Computed values

defect chalcopyrite Ga2S4Zn
functional: r2SCAN+rVV10
density: 3.84 g/cm³
energy above competing phases: -32 meV/atom
cohesive energy: 3.76 eV/atom
measured: density 3.8 g/cm³ (thiogallate)

lithium calcium phosphide LiCaP (space group P6_3/mmc)
functional: DD-RSH-CAM
computed band gap: 2.1 eV

sodium oxide Na2O2 (space group P-62m)
functional: DFT-HSE06
computed least direct gap: 4.45 eV

sodium zinc sulfide Na2ZnS2 (space group Ibam)
functional: DFT-HSE06
volume: 21 Å³/atom

Rh2IrPt4Cu2 intermetallic (space group I4/mmm)
functional: r2SCAN+rVV10
magnetic moment: 0.0 μB/atom

potassium copper silver arsenide K3CuAg2As2 (space group C2/m), gap: HSE06, wavelength: 589, thickness: 500
functional: DFT-r2SCAN
computed Kane energy of the transition across the least direct gap: 1.64 eV

thallium nickel manganese oxide Tl2NiMnO6 (space group R3)
functional: r2SCAN+U
holes' least distance to the next band, among the states near their edge: 0.00 eV
hole mass in the lightest direction: 1.54 mₑ
hole mass in the heaviest direction: 1.62 mₑ
holes' distance to the next band at their edge: 0.32 eV

half-Heusler LiNZn
functional: DD-RSH-CAM with spin-orbit coupling
computed band gap: 2.1 eV
measured: band gap 1.91 eV (at an unstated temperature)

Ge2I2Te (space group P-3m1)
functional: an optimally tuned hybrid with spin-orbit coupling
computed band gap: 1.4 eV

Li4BaCu2 intermetallic (space group P4/mmm)
functional: DFT-r2SCAN
magnetic moment: 0.0 μB/atom

BaCdS2 (space group Pnma)
functional: HSE06+D3
volume: 25 Å³/atom
measured: volume 26.38 Å³/atom (diffraction)

RhAuZn2 intermetallic (space group P4/mmm)
functional: phonons alone in PBEsol, at 300 K
mean free path of electrons at 300 K: 19.7 nm

NaHgBi intermetallic (space group F-43m)
functional: DFT-r2SCAN
density: 8.25 g/cm³
energy above competing phases: -13 meV/atom
cohesive energy: 1.56 eV/atom
states at Fermi level: 0.13 per eV per atom

Li2PtP2 (space group P21/c)
functional: r2SCAN+rVV10
density: 5.99 g/cm³
energy above competing phases: -44 meV/atom
cohesive energy: 4.13 eV/atom
states at Fermi level: 0.02 per eV per atom

SrSn3 intermetallic (space group R3m)
functional: DFT-r2SCAN
volume: 29 Å³/atom

F6GeHg3 (space group R-3)
functional: r2SCAN with independent particles and HSE06's gap
spread of the onset of absorption between polarisations: 0.00 eV

sodium zinc nickel oxide NaZnNi2O4 (space group C2/m)
functional: DFT-r2SCAN
remark: the magnetic order is undecided
largest atomic moment: 1.58 μB
magnetisation: 0.15 T
lead of parallel spins over the best other order: -75 meV per magnetic atom

Cl4MoO (space group I4)
functional: a switching path (energies and Berry phases in r2SCAN+D4)
ideal switching field: 15.9 MV/cm

GeMg3Pd3Sb2 (space group P3m1)
functional: r2SCAN, for the best-conducting or the mean polarisation
energy of the lowest plasmon for the best-conducting or the mean polarisation: 2.39 eV

sodium silver yttrium sulfide NaAgY2S4 (space group P2/m)
functional: DFT-HSE06
computed least direct gap: 3.27 eV

BiGaO3 (space group Cm)
functional: at 0 K, r2SCAN
largest clamped Pockels coefficient r: 24.83 pm/V
clamped n³r in the best direction: 291.4 pm/V
largest clamped n³r over the permittivity along the field: 9.57 pm/V

lanthanum aluminum germanide LaAlGe (space group I4_1md)
functional: DFT-PBE
magnetic moment: 0.0 μB/atom

niobium oxide Nb2O5 (space group I-4m2), spin-paired calculation
functional: DFT-r2SCAN
density: 4.43 g/cm³
cohesive energy: 6.74 eV/atom
measured: Nb2O5 (phase not stated): density 4.55 g/cm³, cohesive energy 6.79 eV per atom

AlInSSe2 (space group R3m)
functional: DFT-r2SCAN
density: 4.47 g/cm³
energy above competing phases: 75 meV/atom
cohesive energy: 3.66 eV/atom